Computed values

At the r2SCAN meta-GGA level, scandium indium gallium oxide (Sc2InGaO6) (space group R3) shows a lattice parameter a of 5.301 Å, a length of lattice vector c of 14.20 Å, a theoretical density of 5.338 g/cm^3 and an average nearest-neighbour interatomic distance of 2.028 Å.

According to PBE+D3(BJ), ordered InSe0.5S0.5 (space group R3m) (uniaxially strained by +0.75% along [0001]) has a lattice parameter a of 3.955 Å, a length of lattice vector c of 24.72 Å, a theoretical density of 5.068 g/cm^3, an average nearest-neighbour interatomic distance of 2.598 Å, a shortest bond length from S to its first coordination sphere of 2.555 Å and a d_max from S to its first coordination shell of 2.555 Å.

At the GGA-PBE level, fluorite-type tin(IV) oxide (P = 3 GPa) (remark: doubtful) shows a lattice parameter a of 5.116 Å.

At the GGA-PBE level, scandium lead tantalum oxide (ScPb2TaO6) (space group Amm2) ((100) biaxial strain, ε = +1.5%) shows a lattice parameter a of 8.101 Å, a unit-cell edge length b of 5.937 Å, a length of lattice vector c of 6.039 Å, a theoretical density of 8.419 g/cm^3, an average nearest-neighbour interatomic distance of 2.055 Å and a shortest bond length from Sc to its first coordination sphere of 2.042 Å.

According to GGA-PBE, Fe2Co4InSi (space group R-3m) (+2% biaxial strain in the (0001) plane) has a lattice parameter a of 4.164 Å, a length of lattice vector c of 20.07 Å, a theoretical density of 8.103 g/cm^3, an average nearest-neighbour interatomic distance of 2.382 Å, a shortest bond length from Fe to its first coordination sphere of 2.367 Å and a d_max from Fe to its first coordination shell of 2.939 Å.

According to GGA-PBEsol, iridium cobalt silicide (IrCoSi2) (space group P2_1) ((001) biaxial strain, ε = +2.4%) has a lattice parameter a of 4.677 Å, a unit-cell edge length b of 4.709 Å, a length of lattice vector c of 4.463 Å, a theoretical density of 10.38 g/cm^3, an average nearest-neighbour interatomic distance of 2.362 Å and a shortest bond length from Co to its first coordination sphere of 2.306 Å.

According to GGA-PBEsol, indium gallium aluminum oxide (InGa2AlO6) (space group R3) (uniaxially strained by +1.5% along [1-100]) has a lattice parameter a of 5.128 Å, a length of lattice vector c of 13.60 Å, a theoretical density of 6.135 g/cm^3, an average nearest-neighbour interatomic distance of 1.937 Å, a shortest bond length from In to its first coordination sphere of 2.083 Å and a d_max from In to its first coordination shell of 2.288 Å.

According to PBE+U, Cs2KMnF7 (space group P4/mbm) has a lattice parameter a of 8.398 Å and a length of lattice vector c of 6.287 Å.

At the GGA-PBE level, lead mercury magnesium telluride (Pb3HgMgTe5) (space group R3m) (P = 2 GPa) shows a lattice parameter a of 4.442 Å, a length of lattice vector c of 54.41 Å, a theoretical density of 7.955 g/cm^3, an average nearest-neighbour interatomic distance of 3.098 Å, a shortest bond length from Pb to its first coordination sphere of 3.193 Å and a d_max from Pb to its first coordination shell of 3.252 Å.

At the GGA-PBEsol level, cobalt nickel antimonide (Co3Ni3Sb2) (space group P4mm) shows a lattice parameter a of 3.662 Å, a length of lattice vector c of 7.314 Å, a theoretical density of 10.10 g/cm^3, an average nearest-neighbour interatomic distance of 2.575 Å, a shortest bond length from Co to its first coordination sphere of 2.564 Å and a d_max from Co to its first coordination shell of 2.596 Å.

According to GGA-PBE, CuAlAsBr (space group I2_12_12_1) has a lattice parameter a of 5.908 Å, a unit-cell edge length b of 6.108 Å, a length of lattice vector c of 11.44 Å, a theoretical density of 3.947 g/cm^3, an average nearest-neighbour interatomic distance of 2.388 Å and a shortest bond length from Al to its first coordination sphere of 2.407 Å.

According to GGA-PBE, Fe2CoNi (space group P4/mmm) has a lattice parameter a of 2.908 Å, a theoretical density of 8.260 g/cm^3 and an average nearest-neighbour interatomic distance of 2.465 Å.

According to GGA-PBEsol, In4PAs2Sb (space group Pmm2) has a lattice parameter a of 4.341 Å, a unit-cell edge length b of 8.717 Å, a length of lattice vector c of 6.127 Å, a theoretical density of 5.457 g/cm^3, an average nearest-neighbour interatomic distance of 2.617 Å and a shortest bond length from In to its first coordination sphere of 2.550 Å.

At the GGA-PBEsol level, SnCSi2O8 (space group P3m1) (P = 3 GPa) shows a lattice parameter a of 5.240 Å, a length of lattice vector c of 8.640 Å, a theoretical density of 2.546 g/cm^3, an average nearest-neighbour interatomic distance of 1.523 Å, a shortest bond length from O to its first coordination sphere of 1.360 Å and a d_max from O to its first coordination shell of 1.604 Å.

At the GGA-PBEsol level, tungsten molybdenum nitride (W5Mo2N7) (space group P-6m2) shows a lattice parameter a of 2.848 Å, a length of lattice vector c of 20.06 Å, a theoretical density of 14.25 g/cm^3, an average nearest-neighbour interatomic distance of 2.164 Å, a shortest bond length from N to its first coordination sphere of 2.141 Å and a d_max from N to its first coordination shell of 2.220 Å.

According to GGA-PBEsol, FeSi-type AuBe has a lattice parameter a of 4.678 Å, a theoretical density of 13.36 g/cm^3, an average nearest-neighbour interatomic distance of 2.492 Å and a closest interatomic contact involving gold of 2.492 Å. Experimentally, it has a = 4.659 Å (B20 (FeSi type), 300 K, powder X-ray diffraction).

At the GGA-PBE level, ζ′-Au5Sn (uniaxially strained by -1% along [11-20]) shows a lattice parameter a of 5.205 Å, a length of lattice vector c of 14.60 Å, a theoretical density of 16.19 g/cm^3, an average nearest-neighbour interatomic distance of 2.937 Å, a shortest bond length from Sn to its first coordination sphere of 2.972 Å and a d_max from Sn to its first coordination shell of 3.018 Å. In experiments on unstrained Au5Sn (ζ', hcp, R32), the density is 17.08 g/cm³. In experiments on unstrained Au5Sn (R32), a = 5.092, c = 14.333 Å (diffraction).

At the GGA-PBE level, TiVGeSi3 (space group C2) (uniaxially strained by -3.6% along [100]) shows a lattice parameter a of 4.587 Å, a unit-cell edge length b of 8.276 Å, a length of lattice vector c of 4.871 Å, a theoretical density of 5.198 g/cm^3, an average nearest-neighbour interatomic distance of 2.521 Å and a shortest bond length from Ti to its first coordination sphere of 2.542 Å.

At the GGA-PBEsol level, Cd3ZnS2Se2 (space group R3m) (+3% biaxial strain in the (11-20) plane) shows a lattice parameter a of 4.182 Å, a length of lattice vector c of 42.10 Å, a theoretical density of 5.030 g/cm^3, an average nearest-neighbour interatomic distance of 2.512 Å, a shortest bond length from Se to its first coordination sphere of 2.622 Å and a d_max from Se to its first coordination shell of 2.667 Å.

At the PBE+U level, indium zinc vanadium oxide (InZn4VO7) (space group P6_3/mmc) shows a lattice parameter a of 3.340 Å and a length of lattice vector c of 33.72 Å.

At the GGA-PBEsol level, cobalt nickel germanide (CoNi3Ge4) (space group Pm) ((001) biaxial strain, ε = -2.4%) shows a lattice parameter a of 5.188 Å, a unit-cell edge length b of 3.289 Å, a length of lattice vector c of 5.969 Å, a theoretical density of 8.567 g/cm^3, an average nearest-neighbour interatomic distance of 2.304 Å and a shortest bond length from Ge to its first coordination sphere of 2.291 Å.

According to GGA-PBE, intermetallic Lu2FeGa3 (space group P6_3/mmc) has a lattice parameter a of 8.759 Å and a length of lattice vector c of 6.700 Å.

At the GGA-PBE level, intermetallic AgAu2 (space group Cmcm) ((001) biaxial strain, ε = +0.5%) shows a lattice parameter a of 4.193 Å, a unit-cell edge length b of 12.43 Å, a length of lattice vector c of 4.127 Å, a theoretical density of 15.50 g/cm^3, an average nearest-neighbour interatomic distance of 2.920 Å and a shortest bond length from Ag to its first coordination sphere of 2.926 Å.

According to GGA-PBEsol, lithium manganese arsenide (LiMnAs) (space group P4/nmm) ((001) biaxial strain, ε = +1%) has a lattice parameter a of 4.112 Å, a length of lattice vector c of 6.027 Å, a theoretical density of 4.457 g/cm^3, an average nearest-neighbour interatomic distance of 2.527 Å, a shortest bond length from Mn to its first coordination sphere of 2.480 Å and a d_max from Mn to its first coordination shell of 2.480 Å. Measurements on unstrained LiMnAs (LiMnP type, P4/nmm) find a density of 4.02 g/cm³ (measured density). Measurements on unstrained LiMnAs (P4/nmm) find a = 4.263, c = 6.179 Å (neutron powder diffraction).

At the r2SCAN meta-GGA level, iridium boride (Ir2B3) (space group C2/m) (uniaxially strained by +1.5% along [001]) shows a lattice parameter a of 10.42 Å, a unit-cell edge length b of 3.133 Å, a length of lattice vector c of 6.234 Å, a theoretical density of 13.61 g/cm^3, an average nearest-neighbour interatomic distance of 2.005 Å and a shortest bond length from B to its first coordination sphere of 1.798 Å.

According to GGA-PBE, erbium manganese carbide (ErMn4C4) (space group P4_2/nmc) has a lattice parameter a of 4.871 Å and a length of lattice vector c of 6.986 Å.

According to PBE+U, gadolinium nickel platinum oxide (Gd2NiPtO6) (space group P2_1/c) has a lattice parameter a of 5.390 Å, a unit-cell edge length b of 5.777 Å, a length of lattice vector c of 9.425 Å and a cell angle beta (conventional cell) of 124.8 °.

According to GGA-PBE, hcp metallic silver (space group P6_3/mmc) has a lattice parameter a of 2.933 Å, a length of lattice vector c of 4.804 Å, a theoretical density of 10.01 g/cm^3, an average nearest-neighbour interatomic distance of 2.933 Å, a shortest bond length from Ag to its first coordination sphere of 2.933 Å and a d_max from Ag to its first coordination shell of 2.939 Å. In the lab, it shows a = 2.93, c = 4.79 Å (diffraction). In the lab, Ag (Fm-3m) shows a density of 10520 kg/m³ (293 K, 99.9% purity).

According to GGA-PBE, thulium nickel silicide (Tm3Ni8Si4) (space group P6_3mc) has a lattice parameter a of 8.372 Å and a length of lattice vector c of 6.924 Å.

According to GGA-PBE, SrAl2ZrO6 (space group P4/mmm) has a lattice parameter a of 3.716 Å, a length of lattice vector c of 7.453 Å, a theoretical density of 5.304 g/cm^3 and an average nearest-neighbour interatomic distance of 1.997 Å.

According to GGA-PBEsol, Sc2Hf3C4N (space group R3m) has a lattice parameter a of 3.240 Å, a length of lattice vector c of 39.89 Å, a theoretical density of 9.442 g/cm^3 and an average nearest-neighbour interatomic distance of 2.280 Å.

According to GGA-PBEsol, ordered Si1.5Ge0.5C (space group I-4m2) (uniaxially strained by +1.6% along [110]) has a lattice parameter a of 3.279 Å, a length of lattice vector c of 14.75 Å, a theoretical density of 3.789 g/cm^3, an average nearest-neighbour interatomic distance of 1.995 Å, a shortest bond length from Ge to its first coordination sphere of 2.318 Å and a d_max from Ge to its first coordination shell of 2.318 Å.